We ran DFT-HSE06 on Li2TiTeO6 [R3] and found that its computed E$_g$^dir is 4.53 eV. In the lab, Li2TiTeO6 (Pnn2) shows a band gap of 3.67 eV.
When TlHg$_3$ [Pm$\bar{3}$m] is calculated with DFT-r2SCAN, the mean atomic volume is 27.4 Å^3/atom. As measured, it has a volume of 24.72 Å³/atom (diffraction).
When TaTiS$_4$ [P2/m] is calculated with DFT-r2SCAN, the E$_f$ is -1.35 eV/atom.
When Ni$_2$YbGeP [I4mm] is calculated with DFT-r2SCAN, the resistivity ρ at 300 K is 17.8 μΩ cm.